{"formula": "O8 Sn1 Ti3", "sg": "Cmmm, #65", "xc": "r²SCAN+U", "volume [Å³ per atom]": 10.9}
{"formula": "TiRh2Zn", "sg": "Fm-3m", "xc": "r²SCAN", "volume [Å³ per atom]": 13.8}
{"formula": "Cs1 O5 Sc3", "sg": "C2/m, #12", "xc": "r²SCAN+rVV10", "volume [Å³ per atom]": 15.3}
{"formula": "CCPSe", "sg": "C2, #5", "xc": "r²SCAN+rVV10", "volume [Å³ per atom]": 22.2}
{"formula": "Ba2 H6 Mg1", "sg": "R-3m, #166", "xc": "r²SCAN+rVV10", "volume [Å³ per atom]": 14.1}
{"formula": "Hf2 N6 Nb1 Y2", "sg": "C2/m, #12", "xc": "r²SCAN", "volume [Å³ per atom]": 13.4}
{"formula": "Ba1 Cu1 Lu1 S3", "sg": "Cmcm, #63", "xc": "r²SCAN", "volume [Å³ per atom]": 22.4}
{"formula": "strontium dicarbide-II", "xc": "r²SCAN", "volume [Å³ per atom]": 19.3, "expt.": "volume 19.25 Å³/atom (diffraction)"}
{"formula": "LaTh3C4", "sg": "Pm-3m", "xc": "r²SCAN+rVV10", "volume [Å³ per atom]": 19.1}
{"formula": "C5 Sc7", "sg": "C2/m, #12", "xc": "r²SCAN", "volume [Å³ per atom]": 14.2}
{"formula": "Al25 N27 Y2", "sg": "Imm2, #44", "xc": "r²SCAN", "volume [Å³ per atom]": 10.9}
{"formula": "Be1 Co3 P2 Si2", "sg": "R-3m, #166", "xc": "r²SCAN", "volume [Å³ per atom]": 11.4}
{"formula": "CuNiTe", "sg": "P4/nmm", "xc": "r²SCAN", "volume [Å³ per atom]": 15.9}
{"formula": "Al1 Co5 Y8 Zr4", "sg": "Immm, #71", "xc": "r²SCAN", "volume [Å³ per atom]": 22.8}
{"formula": "Co6 Nb1 Te3", "sg": "P63/m, #176", "xc": "r²SCAN", "volume [Å³ per atom]": 17.4}
{"formula": "KY3Te4", "sg": "R-3m", "xc": "r²SCAN+rVV10", "volume [Å³ per atom]": 31.8}
{"formula": "Ba2 Co2 O5", "sg": "Imma, #74", "xc": "r²SCAN+U", "volume [Å³ per atom]": 14.3}
{"formula": "Al3 Ba1", "sg": "Cmcm, #63", "xc": "r²SCAN", "volume [Å³ per atom]": 26.3}
{"formula": "Al16 O32 Sn7 Zn1", "sg": "Pm, #6", "xc": "r²SCANh", "volume [Å³ per atom]": 14.1}
{"formula": "lithium pertechnetate", "sg": "F-43m, #216", "xc": "r²SCAN", "volume [Å³ per atom]": 24.8}
{"formula": "stannic oxide", "sg": "Pbca, #61", "xc": "r²SCAN", "volume [Å³ per atom]": 12.7, "expt.": "SnO2 (P42/mnm): volume 11.92 Å³/atom (diffraction)"}
{"formula": "N3 Nb1 Ta2", "sg": "P-62m, #189", "xc": "r²SCAN", "volume [Å³ per atom]": 10.8}
{"formula": "Ca4 Ge1 Se5 Y2", "sg": "C2/m, #12", "xc": "r²SCAN", "volume [Å³ per atom]": 26.0}
{"formula": "La12 Ni16 Sb3 Sn29 Sr4", "sg": "Cmm2, #35", "xc": "GGA-PBEsol", "volume [Å³ per atom]": 23.1}